[PBEsol] O2 Sn1 (C2/m): volume = 14 Å³/atom; vs lab value: O2 Sn1 (P42/mnm): volume = 11.92 Å³/atom (diffraction)
[PBEsol+D3(BJ)] Ba2 I2 Mg1 S2 (I4/mmm): energy of formation = -2.1 eV/atom
[PBEsol] PtRh (P-6m2) (remark: without LO-TO splitting): top optical phonon = 219 cm-1
[PBEsol+U] Al1 O4 V1 (F-43m): lowest optical phonon at the zone centre (negative if imaginary) = 10.68 cm⁻¹, mean electronic relative permittivity = 2.562, long-wavelength refractive index (mean over directions) = 1.601, birefringence (extraordinary less ordinary index) = 0.000
[HSE06] Zn1 Zr3 (I4/mmm): computed band gap = 0.0 eV
[LDA (VWN)] Co3 Ga1 Mg2 (R-3m), +2% biaxial strain in the (0001) plane: net moment = 0.6 μB/atom
[PBEsol] Cu2 Se2 Si1 Te2 Zn1 (Fmm2) (remark: without LO-TO splitting): top optical phonon = 367 cm-1
[r²SCAN] As3 Sc4 Se1 (Cmmm): lattice constant a = 7.745 Å, lattice constant b = 10.93 Å, lattice constant c = 3.866 Å, density = 4.906 g/cm³, mean distance to the nearest neighbour = 2.714 Å
[SOGGA] B2 AuMg, +2.25% biaxial strain in the (001) plane: volume = 17 Å³/atom; vs lab value: unstrained AuMg (Pm-3m): volume = 17.31 Å³/atom (diffraction)
[r²SCAN] Pb3 S2 Se1 (C2/c) (remark: without LO-TO splitting): top optical phonon = 210 cm-1
[BLYP] Ba3 Ge1 O5 (P-43m): computed smallest direct gap = 2.413 eV
[MS-PBEl] KYLuF7 (Amm2): volume = 17 Å³/atom